Calculated properties

GW (G₀W₀@PBE) gives hexagonal LiIO$_{3}$ a calculated VBM–CBM gap of 4.99 eV. In experiments on it, the band gap is 4.43 eV (experimental indirect gap at room temperature).
GFN1-xTB (tight binding) gives orthorhombic ordered Si$_{0.5}$Ge$_{0.5}$ (Pmma) a shear modulus (VRH average) of 38.70 GPa and a Young's modulus (Voigt–Reuss–Hill average) of 99.48 GPa.